Calculated properties

Crystal	Symmetry	Case	Method	Remark	Result	measured
CaLa2HfZn4	R-3m	-	DFT (PBE)	-	volume per atom 23.5 A^3/atom	-
Nb3TaO8	C2/m	+1% uniaxial strain along [100]	DFT (PBE)	-	electronic density of states near the Fermi level (within about 0.4 eV) 0.464 states/eV per atom; total energy per atom referenced to zero strain 0.536 meV atom⁻¹; σ_uniaxial (tensile > 0) 1.598 GPa	-
ZnMgSe2	Cm	-	DFT (PBE)	-	hole effective mass (harmonic mean over directions) 0.387 m₀	-
GeSi2	P3m1	+2% uniaxial strain along [0001], other dimensions held	GW (G0W0 from PBE)	-	computed direct gap Eg,dir 1.784 eV	-
AuCu3Sn4	P-3m1	+1.2% shear strain between [11-20] and [1-100]	DFT (PBE)	-	electronic density of states near the Fermi level (within about 0.2 eV) 0.351 states/eV per atom; total energy per atom referenced to zero strain 0.180 meV atom⁻¹; shear component of the stress tensor 0.251 GPa	-
Cd2ZnCl6	C2/m	-	GLLB-SC	-	electron effective mass m* 0.44 m₀	-
AlInO3	P6_3/mmc	-	r2SCAN meta-GGA	-	volumetric mass density 5.801 g cm⁻³; average nearest-neighbor distance ⟨dNN⟩ 1.936 Å; length of lattice vector a 3.251 Å; c-axis length 11.87 Å; ⟨d⟩ from the In site to its 6 NNs 2.170 Å	-
Ge2SSe	Amm2	-	DFT-LDA	doubtful	hole effective mass (harmonic mean over directions) 0.131 m₀	-
δ-Pd2Al3	P-3m1	-	WC	-	electronic density of states near the Fermi level (within about 0.2 eV) 0.233 states/eV per atom	-
B2 CoFe	-	-	WC	-	net spin moment 2.25 μ_B/atom	saturation moment per atom 2.42 μB (magnetization)
SrAgSF	P4/nmm	-1.2% uniaxial strain along [001]	PET-OMAD-S (machine-learned potential)	-	volume per atom 18.1 A^3/atom	-
rhombohedral RbGeI3	R3m	+3% biaxial strain in the (10-10) plane, other dimensions held	vdW-DF-cx	doubtful: the k-mesh, or the interpolation on it, may be too coarse	hole effective mass (harmonic mean over directions) 0.126 m₀; total energy per atom referenced to zero strain 7.251 meV atom⁻¹	-
Sn2BaCaO6	P4/mmm	on the lattice of CaBaTi2O6	r2SCAN meta-GGA	doubtful	hole effective mass (harmonic mean over directions) 1.268 m₀	-
CuCa2	Pnma	+3.6% uniaxial strain along [100], other dimensions held	DFT (PBEsol)	-	average nearest-neighbor distance ⟨dNN⟩ 2.801 Å; shortest Ca–neighbor distance in the first coordination shell 2.950 Å; distance from calcium to the furthest atom in its first coordination sphere 3.472 Å	-
Ga4PN3	P-43m	-2% biaxial strain in the (111) plane	PET-OMAD-S (machine-learned potential)	-	total energy per atom referenced to zero strain 10.79 meV atom⁻¹; mean biaxial stress (tension positive) -6.682 GPa	-
W2NbVS8	Pmm2	-	MACE-MPA-0 (machine-learned potential)	doubtful: it includes the strain energy of another functional's geometry	formation energy -0.84 eV per atom	-